With CHGNet 0.3.0 (machine-learned potential), we obtain for Ti2AlC MAX phase (P63/mmc) (+3% isotropic strain within the (0001) plane) a volume of 14.4 Å³/atom.
Calculations on ordered Si0.5Ge0.5O2 (Cmmm) with PBEsol yield a volume of 8.6 Å³/atom.
Calculations on CsCl-type LiMg with LAK yield a volume of 20.3 Å³/atom.
With PBE, we obtain for the scandium gallium nitride Sc2GaN3 (I4/mmm) a volume of 11.1 Å³/atom.
With PET-OMat-S+D3(BJ) (machine-learned potential), we obtain for cuprite dicopper oxide a volume of 12.7 Å³/atom. Experiment gives it a volume of 12.97 Å³/atom (diffraction).
Calculations on CuPt-ordered Ga0.5Al0.5As (R3m) with r2SCAN yield a volume of 22.8 Å³/atom.
With GFN1-xTB (tight binding), we obtain for fcc palladium (at 5 GPa) a volume of 15.3 Å³/atom. In the lab, Pd (Fm-3m) at ambient pressure shows a volume of 14.75 Å³/atom (diffraction).
Calculations on zinc-blende cadmium(II) sulfide (F-43m) with PBE yield a volume of 26.5 Å³/atom. When CdS (F-43m) is measured, the volume is 24.81 Å³/atom (diffraction).
With MEAM (force field), we obtain for Ag (Fm-3m) a volume of 16.9 Å³/atom. When Ag (Fm-3m) is measured, the volume is 17.06 Å³/atom (diffraction).
Calculations on B3 beryllium selenide with PBEsol yield a volume of 16.9 Å³/atom.
With PBE, we obtain for ordered NaI0.25Cl0.75 (Pm-3m) a volume of 26.3 Å³/atom.
Calculations on cubic gallium(III) phosphide (at 4 GPa) with MS2 yield a volume of 19.9 Å³/atom. Measurements on GaP (F-43m) at ambient pressure find a volume of 20.24 Å³/atom (diffraction).
With r2SCAN, we obtain for MgB2C2 (P-3m1) a volume of 7.4 Å³/atom.
Calculations on B2 ruthenium monoaluminide (-0.75% isotropic strain within the (111) plane) with PBE yield a volume of 13.4 Å³/atom. In experiments on unstrained RuAl (Pm-3m), the volume is 13.39 Å³/atom (diffraction).
Calculations on ScRh intermetallic (R-3m) with PET-OMAD-S (machine-learned potential) yield a volume of 16.1 Å³/atom. In experiments on ScRh (Pm-3m), the volume is 16.45 Å³/atom (diffraction).
With PET-OMAD-S (machine-learned potential), we obtain for fcc copper a volume of 11.3 Å³/atom. Measurements on it find a volume of 11.81 Å³/atom (diffraction).
Calculations on GaAl2PN4 (I-42m) with PET-MAD-S 1.6 (machine-learned potential) (remark: doubtful: it relaxed to a cell whose proportions differ from the given one's by over 8%) yield a volume of 10.5 Å³/atom.
Calculations on niobium(II) oxide (Pm-3m) (at 1.5 GPa) with PBEsol yield a volume of 12.2 Å³/atom. As measured, NbO (Pm-3m) at ambient pressure has a volume of 12.44 Å³/atom (diffraction).
With LDA, we obtain for potassium metal (Im-3m) a volume of 61.5 Å³/atom. When it is measured, the volume is 71.77 Å³/atom (66 K, diffraction).
With PBEsol, we obtain for the lutetium titanium nitride LuTi3N4 (Pm-3m) a volume of 10.2 Å³/atom.
With PET-OMat-S+D3(BJ) (machine-learned potential), we obtain for rock-salt sodium fluoride (Fm-3m) (-1% strain applied along the [110] axis) a volume of 12.3 Å³/atom. In experiments on unstrained NaF (Fm-3m), the volume is 12.49 Å³/atom (341 K, diffraction).
With PBE, we obtain for ferroelectric LN a volume of 11.0 Å³/atom. As measured, it has a volume of 10.55 Å³/atom (diffraction).
Calculations on α-quartz silicon dioxide (+3.6% strain applied along the [0001] axis) with non-SCC DFTB (tight binding) yield a volume of 12.7 Å³/atom. When unstrained SiO2 (P3221) is measured, the volume is 12.56 Å³/atom (diffraction).
With PBE, we obtain for calcium difluoride (Fm-3m) (-0.5% isotropic strain within the (001) plane) a volume of 13.8 Å³/atom. Experiment gives unstrained CaF2 (Fm-3m) a volume of 13.50 Å³/atom (100 K, diffraction).
Calculations on scheelite-type barium molybdate(VI) with PET-OMAD-S (machine-learned potential) yield a volume of 16.5 Å³/atom. In the lab, BaMoO4 (I41/a) shows a volume of 16.67 Å³/atom (298 K, diffraction).
With PBEsol, we obtain for GaBAs2 (R3m) (+1.5% strain applied along the [0001] axis) a volume of 18.3 Å³/atom.
With PET-OMAD-S (machine-learned potential), we obtain for ScAu4 (I4/m) a volume of 17.2 Å³/atom.
With PBEsol, we obtain for 3R-copper(I) aluminate a volume of 9.9 Å³/atom. As measured, it has a volume of 10.04 Å³/atom (diffraction).
Calculations on wurtzite boron monophosphide (P63mc) with PBE+D3 yield a volume of 11.9 Å³/atom. When BP (F-43m) is measured, the volume is 11.68 Å³/atom (diffraction).
Calculations on rock-salt strontia (Fm-3m) (-1% isotropic strain within the (001) plane) with PBEsol yield a volume of 16.6 Å³/atom. As measured, unstrained SrO (Fm-3m) has a volume of 17.01 Å³/atom (diffraction).
Calculations on Al2NP (R-3m) with PBE yield a volume of 12.1 Å³/atom.
Calculations on zinc-blende aluminium arsenide (at 8 GPa) with r2SCAN yield a volume of 21.0 Å³/atom. In the lab, AlAs (F-43m) at ambient pressure shows a volume of 22.67 Å³/atom (diffraction).